DFT results

- tetragonal Rb2CoF4 (I4/mmm, no. 139), +2% uniaxial deformation along [110], cell otherwise fixed: hybrid DFT (HSE06) largest spin moment on one atom 2.788 μB
- rhombohedral Y3Fe2Co6Ni (R-3m, no. 166): DFT (r2SCAN) volume 14.8 Å³ per atom
- trigonal ordered Cs0.5Na0.5CdSb (P-3m1, no. 164): hybrid DFT (HSE06) theoretical band gap 0.45 eV
- Pb4SSeTe2 (I4/mmm): hybrid DFT (HSE06) theoretical band gap 0.70 eV
- tetragonal Sr3HfGeO7 (I4mm, no. 107): DFT (PBEsol) energy of formation -2.90 eV per atom
- monoclinic MoSn2S4Se2 (C2/m, no. 12): r2SCAN+rVV10 density 5.014 g/cm³, mean distance to the nearest neighbour 2.504 Å, lattice constant a 19.58 Å, lattice constant b 3.587 Å, lattice constant c 5.843 Å, β of the conventional cell 90.06 °
- pyrochlore Lu2V2O7 (Fd-3m, no. 227), under 4 GPa: TASK density of states within about 0.4 eV of the Fermi level 0.258 states/eV per atom, spin polarisation near the Fermi level 100 %, largest spin moment on one atom 1.124 μB [lab value: Lu2V2O7 (Fd-3m) at ambient pressure: ordered moment = 0.95 μB (powder, for V, 5 K, SQUID saturation moment per V)]
- monoclinic KO3I (P2_1/m, no. 11): DFT-LDA (remark: doubtful: it includes the strain energy of another functional's geometry) energy of formation -1.10 eV per atom [lab value: formation enthalpy = -508.2 kJ/mol (monoclinic, 298 K)]